Calculated properties

1. P (R-3m): rev-vdW-DF2 theoretical bandgap energy 1.87 eV; vs observed: P (black phosphorus (orthorhombic), Cmce): band gap 0.33 eV (4.4 K, scanning tunneling spectroscopy)
2. ordered RuSi$_{0.75}$Ge$_{0.25}$ (R3), +2.4% uniaxial strain along [1-100]: r2SCANh (remark: doubtful) theoretical bandgap energy 0.58 eV
3. La-Pt-In compound La$_{2}$Pt$_{3}$In$_{3}$ (Amm2): r²SCAN theoretical bandgap energy 0.00 eV
4. pyrochlore bismuth tin oxide, -1% biaxial strain in the (110) plane: PBEsol theoretical bandgap energy 2.61 eV; vs observed: unstrained Bi2Sn2O7 (phase not stated): optical gap 2.75 eV (Tauc plot, hydrothermal powder, UV-vis diffuse reflectance)
5. BaCaGeS4 (P21/m, #11), -2% [100] uniaxial strain: HSE06 theoretical bandgap energy 3.57 eV
6. ordered Ti$_{2}$CTe$_{0.5}$Se$_{0.5}$ (P$\bar{6}$m2): LDA (VWN) theoretical bandgap energy 0.00 eV
7. lanthanum silver gold germanide (La$_{4}$AgAuGe$_{4}$) (Cm), on the lattice of La4AgAuSi4: PBEsol theoretical bandgap energy 0.00 eV
8. CaRuO4 (I41/amd), -3% biaxial strain in the (001) plane, other dimensions held: HSE06 theoretical bandgap energy 2.39 eV
9. ReW$_{3}$S$_{4}$Se$_{4}$ (Imm2): rVV10 theoretical bandgap energy 0.00 eV
10. Ir3Co (I4/mmm), +2% uniaxial strain along [001]: OFR2 theoretical bandgap energy 0.00 eV
11. HgAl$_{2}$Po$_{4}$ (I$\bar{4}$), +3% biaxial strain in the (001) plane, other dimensions held: r²SCAN theoretical bandgap energy 0.54 eV
12. beta-manganese(II) pyrovanadate, -1.6% biaxial strain in the (001) plane: PBEsol (remark: doubtful: it relaxed to a cell whose proportions differ from the given one's by over 8%) theoretical bandgap energy 0.00 eV; vs observed: unstrained Mn2V2O7 (beta, monoclinic thortveitite-like, C2/m): band gap 1.75 eV (powder, UV-vis diffuse reflectance)
13. Ge$_{2}$SiC$_{2}$ (C2/m): r²SCAN theoretical bandgap energy 0.00 eV
14. Fe-Co-Ni compound Fe$_{2}$CoNi$_{5}$ (Pmmm): r²SCAN theoretical bandgap energy 0.00 eV
15. lutetium palladium zinc silicide (Lu$_{2}$Pd$_{3}$ZnSi$_{4}$) (P$\bar{4}$m2): HISS theoretical bandgap energy 0.00 eV
16. Rh-Tl-Al compound Rh$_{5}$TlAl$_{4}$ (P4/mmm): HSE12s theoretical bandgap energy 0.00 eV
17. β-molybdenum digermanide (I4/mmm), +1.2% biaxial strain in the (100) plane: HSE06 theoretical bandgap energy 0.00 eV; vs observed: unstrained MoGe2 (phase not stated): band gap 0 eV (metallic, no gap)
18. Mg$_{3}$Hg$_{4}$Se$_{2}$Te$_{5}$ (R3m), -1.6% uniaxial strain along [0001]: HSE06 theoretical bandgap energy 0.61 eV
19. C6H9N3S2 (P21): LDA theoretical bandgap energy 1.68 eV
20. Ru-Ir compound Ru$_{3}$Ir (P3m1): PBEsol theoretical bandgap energy 0.00 eV
21. Bi$_{2}$Se$_{2}$Te (I4/mmm): HSE06 theoretical bandgap energy 0.00 eV; vs observed: Bi2Se2Te (alloy, R-3m): band gap 0.25 eV (ARPES at 10-80 K)
22. Ba2YInAg2S2Se4 (C2/m), +1.5% uniaxial strain along [100], other dimensions held: HSE06 theoretical bandgap energy 1.38 eV
23. chromium indium tantalum oxide (Cr$_{2}$InTaO$_{6}$) (R3): HSE06 (remark: doubtful: this method may have relaxed the cell to another structure than the given one) theoretical bandgap energy 0.83 eV
24. AgCo4 (I4/m), -3% biaxial strain in the (001) plane: r²SCAN theoretical bandgap energy 0.00 eV
25. indium gallium aluminum antimonide (InGaAlSb$_{3}$) (Cm), -1.5% uniaxial strain along [001]: TPSSh (remark: doubtful: the k-mesh, or the interpolation on it, may be too coarse) theoretical bandgap energy 0.92 eV
26. Pd-Cu-In compound Pd$_{3}$Cu$_{2}$In$_{2}$ (R$\bar{3}$m), +0.5% biaxial strain in the (0001) plane: HSE06 theoretical bandgap energy 0.00 eV
27. plutonium antimonide (PuSb) (Fm$\bar{3}$m), +1.5% biaxial strain in the (001) plane: PBEsol+SOC theoretical bandgap energy 0.00 eV
28. scandium iron silicide (ScFeSi) (Pnma): r²SCAN theoretical bandgap energy 0.00 eV
29. strontium rhodium iridium germanide (SrRhIrGe$_{2}$) (I$\bar{4}$m2), +1.5% biaxial strain in the (110) plane: WC theoretical bandgap energy 0.00 eV
30. NbW$_{3}$Se$_{7}$Te (P3m1): HSE06+D3(BJ) theoretical bandgap energy 0.00 eV
31. ordered Na$_{0.25}$Li$_{0.75}$AuBr$_{2}$ (R$\bar{3}$m), +2.4% biaxial strain in the (0001) plane, other dimensions held: vdW-DF2 theoretical bandgap energy 2.20 eV
32. HgGaSbTe (R3m): PBEsol+D3(BJ) theoretical bandgap energy 0.00 eV